[PBE] Mn2HgTe3 (#119), ferromagnetically ordered: mean atomic volume = 34 Å³/atom
[PBE] TlGaBi2 (#115): ⟨v_F⟩ = 6.316 10⁵ m/s
[PBE] ordered PbS0.5Se0.5 (#166), under 2 GPa: lattice constant a = 4.267 Å, c = 20.90 Å, crystallographic density D_x = 7.942 g/cm^3, avg. NN distance r_NN = 2.998 Å
[PET-OMAD-S (machine-learned potential)] In3BAl2N6 (#8) (remark: without LO-TO splitting): maximum zone-center phonon frequency (no LO-TO splitting) = 1027 cm⁻¹
[LDA] LuV (#166) (remark: not the ground state): density of states at the Fermi level = 1.786 states/eV per atom, ⟨v_F⟩ = 2.842 10⁵ m/s, largest atomic spin magnetic moment = 0.000 Bohr magnetons
[LDA+U] Cd2SnBr6, two-dimensional (2D) nanosheet, fixed Mg2SnBr6 cell: ionisation energy = 6.6 eV
[PBE] ordered Ba0.5Sr0.5RuO3 (#44), (001) biaxial strain, ε = -0.5%: magnetic moment per atom = 0.4 μ_B/atom
[LDA] ordered W0.5Mo0.5Se2 (#187), (0001) biaxial strain, ε = +1.6%: mean atomic volume = 20 Å³/atom
[PBEsol] CaPbTi2O6 (#25), uniaxially strained by -0.75% along [010]: lattice constant a = 3.743 Å, unit-cell parameter b = 7.515 Å, c = 4.516 Å, crystallographic density D_x = 5.738 g/cm^3, avg. NN distance r_NN = 1.957 Å, smallest first-neighbour distance of oxygen = 1.754 Å
[PET-MAD-S 1.6 (machine-learned potential)] hexagonal Ag2O (P-3m1), +4.5% biaxial strain in the (0001) plane, other dimensions held (remark: without LO-TO splitting): maximum zone-center phonon frequency (no LO-TO splitting) = 260 cm⁻¹; vs observed: unstrained Ag2O (Pn-3m): highest zone-centre phonon = 540 cm⁻¹ (powder, 300 K, far-infrared absorption)
[MACE-MPA-0 (machine-learned potential)] ScCu2InO4 (#12), (001) biaxial strain, ε = -0.75%: mean atomic volume = 14 Å³/atom
[PBE] PdNiGeSi (#6), (001) biaxial strain, ε = +1.5%: mean atomic volume = 15 Å³/atom
[PET-OMAD-S (machine-learned potential)] CO2 (#180): mean atomic volume = 8 Å³/atom; vs observed: CO2 (Pa-3): volume = 14.82 Å³/atom (150 K, diffraction)
[PBEsol] KLaHf2O6 (#121): lowest zone-centre optic mode frequency (negative when imaginary) = -90.73 cm⁻¹
[r2SCAN] TaTiWMo (#59), uniaxially strained by +1.5% along [100]: mean atomic volume = 16 Å³/atom
[PBE] Mn2BiCl (P3m1): largest atomic spin magnetic moment = 4.102 Bohr magnetons